CsCl-type AuTm | r²SCAN | average volume per atom 22.5 Å³ per atom [measured: volume = 21.80 Å³/atom (diffraction)]
rutile VO2 (P42/mnm) | PET-OMat-S (machine-learned potential) | average volume per atom 10.3 Å³ per atom [measured: volume = 9.77 Å³/atom (diffraction)]
TiWCoRu5Al4 (Pmm2) | PET-OMat-S (machine-learned potential) | Hill shear modulus 105.1 GPa | VRH Young's modulus 269.9 GPa | highest Γ-point phonon frequency of the simulation cell 374.8 cm^-1 | enthalpy of mixing ΔH_mix from the Pmmm end members TiWRu6Al4 and TiWCo6Al4 -3.451 meV per atom | VRH Poisson's ratio 0.284 | longitudinal sound velocity vl (polycrystalline) 6.197 km s⁻¹
HfZrNb2Sn2 (Fmm2) | r²SCAN | bulk modulus B 133 GPa
CaH2PbO2Br2 (Cm), I substituting for Br (site 2 of 2), 1 in 8 | r²SCAN+rVV10 | substitution energy E_sub 0.61 eV
Pb4Cd2TeSe5 (C2) | HSE | conduction-band effective mass 0.16 m₀
cubic dizirconium carbide (001), 9.3 Å thick film | r²SCAN+SOC | surface energy γ 1.84 J/m2
NpNa5O6 (#12), Sr-for-Na substitution (Sr(Na)) (site 3 of 3), on 1 of 15 sublattice sites | MACE-MPA-0 (machine-learned potential) | substitution energy E_sub -2.60 eV
Zn3HgCd2Se6 (#8), neutral Se-site vacancy (V(Se)) (next to 2 Cd and 2 Zn), 36-site supercell, all Δμ = 0 relative to the elemental phases | r²SCAN | defect formation energy 2.84 eV
CoIr (11-20) (#187), 6.6 Å thick film | GGA-PBEsol | electronic DOS in a window of about ±0.2 eV centered on the Fermi energy 1.540 states/eV per atom | spin polarization ratio near the Fermi energy -25.66 % | maximum spin magnetic moment on a single atom 1.792 μB
MoWCr2C4 (#25), Ni-for-Cr substitution (Ni(Cr)) (site 2 of 2), on 1 of 8 sublattice sites | r²SCAN | electronic DOS in a window of about ±0.4 eV centered on the Fermi energy 0.335 states/eV per atom
Al5Ni2Nb (100) (#139), 7.9 Å thick film | GGA-PBEsol | electronic DOS in a window of about ±0.2 eV centered on the Fermi energy 0.364 states/eV per atom
W3MoGe4Si4 (P4mm), neutral Mo vacancy, 48-atom cell, from the pure elements | optB88-vdW (remark: doubtful: it includes the strain energy of another functional's geometry) | defect formation energy 2.92 eV
Sn4Pb4Se3Te5 (#8), Ge-for-Pb substitution (Ge(Pb)) (site 1 of 3), on 1 of 8 sublattice sites | rev-vdW-DF2 (remark: doubtful: it includes the strain energy of another functional's geometry) | substitution energy E_sub 0.74 eV
Al2In2NP3 (#25), neutral antisite In on the Al sublattice (In(Al)), 32-atom supercell | r²SCAN+rVV10 | calculated maximum bandgap in the neighbourhood of the Fermi energy 0.428 eV | calculated E_LUMO − E_HOMO 0.428 eV
PtIrLa3 (#12), Cu-for-Pt substitution (Cu(Pt)), on 1 of 6 sublattice sites | BEEF-vdW | electronic DOS in a window of about ±0.4 eV centered on the Fermi energy 0.835 states/eV per atom
CoNbSi (#62) | r²SCAN+rVV10 | average volume per atom 13.1 Å³ per atom
RuCoGaGe (F-43m), Sn substituting for Ga, 1 in 8 | AM05 | electronic DOS in a window of about ±0.4 eV centered on the Fermi energy 0.544 states/eV per atom
monoclinic digallium triselenide | r²SCAN | calculated maximum bandgap in the neighbourhood of the Fermi energy 1.625 eV | calculated E_LUMO − E_HOMO 1.625 eV [measured: band gap = 1.96 eV (β, 300 K, indirect, electroabsorption)]
Pd2Ca2AsP (#8) | RPA@r²SCAN | enthalpy of mixing ΔH_mix from the P-6m2 end members CaPdAs and CaPdP 4.542 meV per atom
NiLa3 (100) (#62), 7.0 Å thick film | r²SCAN | mean nearest-neighbour (NN) spacing 2.739 Å | extent of the slab's atomic coordinates along the surface normal 6.106 Å | min. internuclear distance 2.595 Å
Cr2MoZrC2 (#99) | r²SCAN | bulk modulus B 253 GPa
CoSr3C3P3 (#176) | HSE | conduction-band effective mass 0.50 m₀
In3Sc2N5 (11-20) (#160), 5.2 Å thick film | HSE | calculated minimum vertical band gap 1.603 eV
YbPd2Si (Pnma), (010) surface, 6.9 Å film | GGA-PBEsol | work function Φ 4.07 eV
NbRh (P4/mmm), (101) surface, 11.4 Å film | WC (remark: doubtful: the cells may differ in a second way, such as a distortion that only some of them made, so their differences needn't come from the stated change) | electronic DOS in a window of about ±0.2 eV centered on the Fermi energy 0.712 states/eV per atom
CuCo3 (110) (#123), 7.0 Å thick film | r²SCAN | calculated E_gap 0.00 eV
Al5Co6Ge (010) (#65), 18.0 Å thick film | GGA-PBEsol | mean nearest-neighbour (NN) spacing 2.409 Å | extent of the slab's atomic coordinates along the surface normal 16.48 Å | min. internuclear distance 2.319 Å
Sn3InIr2Ca2 (010) (#8), 4.3 Å thick film | LDA (remark: doubtful: it includes the strain energy of another functional's geometry) | surface energy γ 1.24 J/m2
In3Pd4Mg2 (#164), Ni-for-Pd substitution (Ni(Pd)) (14-fold site), on 1 of 16 sublattice sites | PET-OMat-S (machine-learned potential) | substitution energy E_sub 0.83 eV
Zn5Au2Ir (#139) | MACE-MPA-0 (machine-learned potential) | Hill shear modulus 37.00 GPa | VRH Young's modulus 101.3 GPa | single-crystal elastic constant C11 177.1 GPa | single-crystal elastic constant C12 101.7 GPa | single-crystal elastic constant C13 117.0 GPa | single-crystal elastic constant C33 143.3 GPa
Cu3AsSe4 (#215), P-for-As substitution (P(As)), on 1 of 8 sublattice sites | r²SCAN | substitution energy E_sub 0.11 eV